When AsClF6 (P1) is calculated with rev-vdW-DF2, the net spin moment is 0.00 μB per atom.

We ran r2SCAN+rVV10 on RbCs2Br3 (P4/mmm) and found that its net spin moment is 0.00 μB per atom.

When CsTaSe3 (Cmc21) is calculated with HSE06, the theoretical band gap is 0.45 eV.

When RuLaSi2 (P2_1/m) is calculated with r2SCAN, the formation energy per atom is -0.88 eV atom⁻¹.

When IO2F (Pnma) is calculated with r2SCAN+D4, the net spin moment is 0.00 μB per atom.

When Ir5Lu2B4 (Fmmm) is calculated with r2SCAN, the D_calc is 15.16 g/cm^3, the signed distance to the hull of all other phases (positive above) is -3 meV per atom, the cohesive energy is 7.06 eV atom⁻¹ and the N(E_F) is 0.28 per eV per atom.

When TlNaF4 (P3) is calculated with r2SCAN, the D_calc is 7.04 g/cm^3, the signed distance to the hull of all other phases (positive above) is 8 meV per atom and the cohesive energy is 3.48 eV atom⁻¹.

We ran r2SCAN+U+rVV10 on MoAlSCl4 (C2/c) and found that its atomic volume is 22.1 Å³ per atom.

When Na3Sr9P7 (P-6) is calculated with HSE06, the theoretical direct gap E_g^dir is 1.77 eV.

We ran r2SCAN on CeSrN2 (Pmm2) and found that its theoretical band gap is 0.08 eV.

When AgAu(CN)2 (Immm) is calculated with r2SCAN, the net spin moment is 0.00 μB per atom.

Measurements on Sn5Ir6B2 (P-62m) find a volume of 16.18 Å³/atom (diffraction). When Sn5Ir6B2 (P-62m) is calculated with PBE, the atomic volume is 16.9 Å³ per atom.

We ran PET-MAD on SnGe2O6 (P4_2/mnm) (temperature: 1600) and found that its average coefficient of linear thermal expansion between 300 K and 1600 K from MD simulations using a universal machine-learning potential is 9.4 ×10⁻⁶ K⁻¹ and its difference between the highest and lowest axial thermal expansion coefficients over 300–1600 K from molecular dynamics with a universal machine-learning potential is 5.4 ×10⁻⁶ K⁻¹.

In the lab, TlCN (CsCl type, Pm-3m) shows a density of 5.96 g/cm³. We ran HSE06 on TlCN (P4/nmm) and found that its theoretical direct gap E_g^dir is 3.47 eV and its D_calc is 5.96 g/cm^3.

We ran PBE on HfRh3 (Pm-3m) and found that its formation energy per atom is -0.72 eV atom⁻¹.

When Au4Rb5S8Cl (Pmmm) is calculated with r2SCAN, the formation energy per atom is -0.83 eV atom⁻¹.

When CsSb (P2_12_12_1) is calculated with diffusion Monte Carlo on cohesion (with LDA's fixed nodes), the E_coh (DMC) is 2.29 eV atom⁻¹.

We ran r2SCAN on ScBa2HO3 (I4mm) and found that its atomic volume is 16.7 Å³ per atom.

When ThNa2TeO6 (P2_1) (element: Th) is calculated with PBEsol, harmonic, the lowest zone-centre optic phonon wavenumber calculated with PBEsol (negative when imaginary) is 81 cm-1, the PBEsol wavenumber of the highest mode at q = 0 with no LO-TO correction is 761 cm-1, the lowest phonon frequency at cell-doubling q-points (PBEsol, negative if imaginary) is 36 cm-1, the PBEsol frequency of the most unstable phonon mode (negative, or 0 if no mode is unstable) is 0 cm-1, the highest phonon frequency calculated with PBEsol is 788 cm-1 and the average phonon frequency (PBEsol) is 318 cm-1.

When Zn2Y (Imma) is calculated with PBE, the D_calc is 6.04 g/cm^3, the cohesive energy is 2.55 eV atom⁻¹ and the N(E_F) is 0.63 per eV per atom.

When YCu6O8 (Fm-3m) is calculated with r2SCAN, the formation energy per atom is -1.25 eV atom⁻¹.

When FeNa2O4 (Cmcm) is calculated with PBE, the maximum local magnetic moment is 1.15 Bohr magnetons, the μ_0M_s is 0.00 T and the ferromagnetic stabilization energy relative to the lowest competing magnetic order is -11 meV per magnetic atom.

When Mo3LiC2O2 (P6_3/mmc) is calculated with r2SCAN, the atomic volume is 9.7 Å³ per atom.

We ran r2SCAN on BaCs2Br4 (I-42d) and found that its net spin moment is 0.00 μB per atom.